- tetragonal Mo2W4Ta3As (P4/nmm, no. 129): r²SCAN cell volume per atom 16.4 Å^3/atom
- tetragonal Be2YSi2 (P4/nmm, no. 129): r²SCAN cell volume per atom 14.4 Å^3/atom
- Mg3Ru4Sb3 (I4/mmm): r²SCAN cell volume per atom 17.9 Å^3/atom
- Tl2SiCl6 (Fm-3m): r2SCAN+rVV10 cell volume per atom 24.5 Å^3/atom
- cubic PbAgMg (F-43m, no. 216): r²SCAN cell volume per atom 24.3 Å^3/atom
- orthorhombic MoVHf (Imma, no. 74): r²SCAN cell volume per atom 17.0 Å^3/atom
- monoclinic ordered Hg0.8Cd0.2O (C2, no. 5): HSE06+D3 cell volume per atom 14.9 Å^3/atom
- Y2Au3Ga5 (P-4m2): r²SCAN cell volume per atom 19.3 Å^3/atom
- AgBeAlTe3 (Cc): HSE06 cell volume per atom 27.6 Å^3/atom
- LiAgO2 (C2/m): r2SCAN+rVV10 cell volume per atom 10.6 Å^3/atom
- rhombohedral V2MgCaO4 (R-3m, no. 166): r²SCAN cell volume per atom 10.5 Å^3/atom
- monoclinic YLaO3 (P21/m, no. 11): r²SCAN cell volume per atom 14.9 Å^3/atom
- FeVO3F (Cc): r2SCAN+U cell volume per atom 10.4 Å^3/atom
- tetragonal Cu2Fe4Y (P42/mnm, no. 136): r²SCAN cell volume per atom 14.7 Å^3/atom
- triclinic Ga4MnCuS8 (P1, no. 1): PBEsol cell volume per atom 20.0 Å^3/atom
- LaAuO3 (Pbcm): r²SCAN cell volume per atom 15.1 Å^3/atom [lab value: volume 15.02 Å³/atom (diffraction)]
- cubic BiBaLi (P213, no. 198): r²SCAN cell volume per atom 36.6 Å^3/atom
- LiCuO2 (Fd-3m): r2SCAN+rVV10 cell volume per atom 8.4 Å^3/atom
- monoclinic Be2P2O7 (C2, no. 5): r2SCAN+rVV10 cell volume per atom 11.6 Å^3/atom
- tetragonal CrRb2F4 (I4/mmm, no. 139): r2SCAN+U cell volume per atom 17.8 Å^3/atom
- MoS2 (R3m): PBE cell volume per atom 21.8 Å^3/atom [lab value: MoS2 (P63/mmc): volume 17.73 Å³/atom (diffraction)]
- tetragonal BaBeO4H4 (I41/a, no. 88): r2SCAN+rVV10 cell volume per atom 10.1 Å^3/atom
- HS2O3Cl3 (P-1): r2SCAN+D4 cell volume per atom 19.2 Å^3/atom
- tetragonal ordered Mg0.75Cd0.25Se (I-42m, no. 121): HSEsol cell volume per atom 26.4 Å^3/atom
- Co4Mn5S8Cl2 (P-4m2): r2SCAN+rVV10 cell volume per atom 20.3 Å^3/atom
- monoclinic LiK3GeO4 (C2, no. 5): PBE cell volume per atom 17.5 Å^3/atom
- Fe6CuInH2 (Fm-3m): r²SCAN cell volume per atom 10.6 Å^3/atom
- monoclinic CdNa2Se2 (P2/m, no. 10): r2SCAN+rVV10 cell volume per atom 24.9 Å^3/atom
- La2Ni2I (C2/m), no spin: r²SCAN cell volume per atom 26.5 Å^3/atom
- KCr3O8 (C2/m): r²SCAN cell volume per atom 14.8 Å^3/atom [lab value: volume 14.85 Å³/atom (diffraction)]
- triclinic AuPbO2 (P-1, no. 2): r²SCAN cell volume per atom 17.3 Å^3/atom
- monoclinic CrNaF4 (P21/c, no. 14): r2SCAN+U cell volume per atom 12.4 Å^3/atom [lab value: volume 12.66 Å³/atom (diffraction)]